Computed values

In the lab, Sc2Si2O7 (C2/m) shows a volume of 11.47 Å³/atom (diffraction). We ran r2SCAN on pyrochlore Sc2Si2O7 (Fd-3m) and found that its volume per atom is 9.1 Å3/atom.